{"formula": "orthorhombic ScNbO₄", "sg": "Cmc2₁, orthorhombic", "xc": "mBJ", "theoretical minimum direct band gap [eV]": 3.825, "experimental value": "ScNbO4 (P2/c): optical gap = 4.8 eV (from a fit with excitons, not a Tauc plot, at room temperature, by diffuse reflectance, on a powder)"}
{"formula": "triclinic In₂Se₅S", "sg": "P1, triclinic", "case": "+2% uniaxial strain parallel to [001]", "xc": "HSE06+D3(BJ)", "theoretical minimum direct band gap [eV]": 1.464, "E_strained − E_unstrained [meV/atom]": 1.041, "stress along the uniaxial loading direction (positive for tension) [GPa]": 0.616}
{"formula": "tetragonal Na₂HgS₂", "sg": "I4/mmm, tetragonal", "xc": "r2SCANh", "theoretical minimum direct band gap [eV]": 2.796}
{"formula": "trigonal CsCdBiBr₆", "sg": "P312, trigonal", "xc": "HSE06", "theoretical minimum direct band gap [eV]": 4.474}
{"formula": "AgIn3As2Se2", "sg": "P-4m2", "xc": "HSE06", "theoretical minimum direct band gap [eV]": 0.491}
{"formula": "orthorhombic Be₂PN₃", "sg": "Cmc2₁, orthorhombic", "case": "+0.75% uniaxial strain parallel to [001]", "xc": "HISS", "theoretical minimum direct band gap [eV]": 7.240}
{"formula": "wurtzite-derived Zn₂SbN₃", "xc": "HSE06", "theoretical minimum direct band gap [eV]": 1.527, "experimental value": "Zn2SbN3 (alloy, P63mc): band gap = 1.55 eV (film, 4.25 K, near-band-edge photoluminescence)"}
{"formula": "thortveitite-type Y₂Si₂O₇", "xc": "DD-r2SCANH", "theoretical minimum direct band gap [eV]": 8.315}
{"formula": "orthorhombic Sc₄GaAs₅", "sg": "Imm2, orthorhombic", "xc": "LAK", "theoretical minimum direct band gap [eV]": 1.823}
{"formula": "Fr2Cs3NaH6", "sg": "Cm", "xc": "HISS", "theoretical minimum direct band gap [eV]": 3.292}
{"formula": "monoclinic TeO₂", "sg": "C2, monoclinic", "case": "pressure: 6 GPa", "xc": "HSE06", "theoretical minimum direct band gap [eV]": 4.117, "experimental value": "TeO2 (alpha-TeO2 (paratellurite), P41212) at ambient pressure: smallest direct gap = 3.79 eV (powder, diffuse reflectance spectroscopy)"}
{"formula": "BaMg2Pb3S6", "sg": "C2/m", "xc": "r2SCAN+SOC", "theoretical minimum direct band gap [eV]": 1.222}
{"formula": "orthorhombic V₂MoO₈", "sg": "Cmm2, orthorhombic", "case": "-1.5% uniaxial strain parallel to [010]", "xc": "TASK", "theoretical minimum direct band gap [eV]": 2.039}
{"formula": "InAlN2", "sg": "R3m", "xc": "AM05", "theoretical minimum direct band gap [eV]": 0.595, "experimental value": "Al0.5In0.5N (alloy, wurtzite, P63mc): optical gap = 2.56 eV (film, sputtered on sapphire, degenerate n-type 10^20-10^21 cm-3, Burstein-Moss shifted)"}
{"formula": "triclinic Al₃GaO₄", "sg": "P1, triclinic", "xc": "HSE06", "theoretical minimum direct band gap [eV]": 3.715}
{"formula": "rhombohedral ZnGeN₂", "sg": "R3m, rhombohedral", "xc": "HSE06", "theoretical minimum direct band gap [eV]": 0.547, "experimental value": "ZnGeN2 (Pna21): band gap = 3.4 eV (vapor-liquid-solid grown, photoluminescence)"}